First-principles data

Q: What does DFT (PBEsol) give for tetragonal Hg₂Pd (space group P4/mmm)?
A: The density is 12.91 g/cm³, the mean distance to the closest neighbouring atom is 2.776 angstrom, the lattice constant a is 4.702 angstrom, the unit-cell edge length c is 2.953 angstrom and the average distance from the Pd site to its 10 nearest neighbors is 2.812 angstrom.

Q: What does DFT (PBEsol) give for wolfram?
A: The density is 19.43 g/cm³, the mean distance to the closest neighbouring atom is 2.733 angstrom, the lattice constant a is 3.155 angstrom and the average distance from the W site to its 8 nearest neighbors is 2.733 angstrom.
When it is measured, the density is 19.3 g/cm³ (bulk) and a = 3.165 Å (bcc, 298 K).

Q: What does DFT (PBEsol) give for 3C-SiC (space group F-43m) (+2.4% uniaxial strain along [110])?
A: The density is 3.153 g/cm³, the mean distance to the closest neighbouring atom is 1.891 angstrom, the shortest Si–neighbor distance in the first coordination shell is 1.891 angstrom, the longest Si–X distance (X = first-shell neighbor) is 1.909 angstrom and the mean strain normal to the load axis is -0.392 %.
When unstrained SiC (3C, F-43m) is measured, the density is 3.21 g/cm³.

Task: estimate the DFT (PBEsol) result for B1 lead monoselenide ((001) plane strained biaxially by -1.6%).
Answer: density 8.636 g/cm³, mean distance to the closest neighbouring atom 3.000 angstrom, shortest Pb–neighbor distance in the first coordination shell 3.000 angstrom, longest Pb–X distance (X = first-shell neighbor) 3.057 angstrom and out-of-plane strain normal to (001) 0.263 %
When unstrained PbSe (Fm-3m) is measured, the density is 8.1 g/cm³ (300 K).

Task: estimate the DFT (PBEsol) result for rhombohedral GaInN₂ (space group R3̄m).
Answer: density 8.077 g/cm³, mean distance to the closest neighbouring atom 2.187 angstrom, lattice constant a 3.133 angstrom, unit-cell edge length c 15.42 angstrom and average distance from the Ga site to its 6 nearest neighbors 2.152 angstrom

Task: estimate the DFT (PBEsol) result for trigonal MgSe₂Zn (space group P3m1).
Answer: density 4.234 g/cm³, mean distance to the closest neighbouring atom 2.476 angstrom, lattice constant a 4.087 angstrom, unit-cell edge length c 6.713 angstrom and average distance from the Se site to its 4 nearest neighbors 2.508 angstrom

Task: estimate the DFT (PBEsol) result for RbO (space group P63/mmc).
Answer: density 4.106 g/cm³, mean distance to the closest neighbouring atom 2.201 angstrom, lattice constant a 4.529 angstrom, unit-cell edge length c 9.240 angstrom and average distance from the Rb site to its 6 nearest neighbors 2.881 angstrom
When RbO (orthorhombic, Immm) is measured, the density is 3.8 g/cm³ (298 K).

Q: What does DFT (PBEsol) give for CuAu-ordered AlAs₂Ga (space group P4̄m2)?
A: The density is 4.482 g/cm³, the mean distance to the closest neighbouring atom is 2.457 angstrom, the lattice constant a is 4.014 angstrom, the unit-cell edge length c is 5.669 angstrom and the average distance from the As site to its 4 nearest neighbors is 2.457 angstrom.

Q: What does DFT (PBEsol) give for tetragonal LaSr (space group P4/mmm)?
A: The density is 4.556 g/cm³, the mean distance to the closest neighbouring atom is 3.752 angstrom, the mean Sr–neighbor distance (12 nearest neighbors) is 3.887 angstrom and the mean La–neighbor distance (12 nearest neighbors) is 3.887 angstrom.

Task: estimate the DFT (PBEsol) result for wurtzite indium monophosphide (space group P6₃mc).
Answer: density 4.762 g/cm³, mean distance to the closest neighbouring atom 2.544 angstrom, lattice constant a 4.151 angstrom, unit-cell edge length c 6.814 angstrom and average distance from the In site to its 4 nearest neighbors 2.546 angstrom
When InP (F-43m) is measured, the density is 4.79 g/cm³ (300 K). When InP (P63mc) is measured, a = 4.142, c = 6.801 Å (nanostructure, X-ray diffraction).

Q: What does DFT (PBEsol) give for fluorite-type PtAl2 (space group Fm-3m)?
A: The density is 8.067 g/cm³, the mean distance to the closest neighbouring atom is 2.553 angstrom, the lattice constant a is 5.897 angstrom and the average distance from the Pt site to its 8 nearest neighbors is 2.553 angstrom.
In the lab, it shows a density of 7.963 g/cm³ (X-ray) and a = 5.91 Å (fluorite, 298 K).

Task: estimate the DFT (PBEsol) result for rock-salt tin antimonide (space group Fm3̄m).
Answer: density 7.091 g/cm³, mean distance to the closest neighbouring atom 3.042 angstrom, lattice constant a 6.085 angstrom and average distance from the Sb site to its 6 nearest neighbors 3.042 angstrom
Experiment gives SnSb (Fm-3m) a density of 6.94 g/cm³ (B1) and a = 6.14 Å (NaCl type).

Task: estimate the DFT (PBEsol) result for tetragonal GeSi₃Ta₂ (space group P4mm).
Answer: density 9.725 g/cm³, mean distance to the closest neighbouring atom 2.685 angstrom, lattice constant a 3.280 angstrom, unit-cell edge length c 8.235 angstrom and average distance from the Ta site to its 10 nearest neighbors 2.706 angstrom

Q: What does DFT (PBEsol) give for tetragonal CaLi₂O₄Pb (space group I4̄2m)?
A: The density is 5.506 g/cm³, the mean distance to the closest neighbouring atom is 2.038 angstrom, the lattice constant a is 5.339 angstrom, the unit-cell edge length c is 6.882 angstrom and the average distance from the Pb site to its 4 nearest neighbors is 2.084 angstrom.

Q: What does DFT (PBEsol) give for A15 GeV₃ (space group Pm3̄n)?
A: The density is 7.188 g/cm³, the mean distance to the closest neighbouring atom is 2.422 angstrom, the lattice constant a is 4.705 angstrom and the average distance from the Ge site to its 12 nearest neighbors is 2.630 angstrom.
In the lab, it shows a = 4.763 Å (A15).

Q: What does DFT (r2SCAN) give for YTlSe2 (space group R-3m)?
A: The density is 6.428 g/cm³, the mean distance to the closest neighbouring atom is 2.991 angstrom, the lattice constant a is 4.170 angstrom, the unit-cell edge length c is 23.23 angstrom and the average distance from the Y site to its 6 nearest neighbors is 2.880 angstrom.
When YTlSe2 (R-3m) is measured, a = 4.2, c = 23.26 Å (α-NaFeO2 type). When YTlSe2 (monoclinic) is measured, the density is 6.34 g/cm³ (X-ray).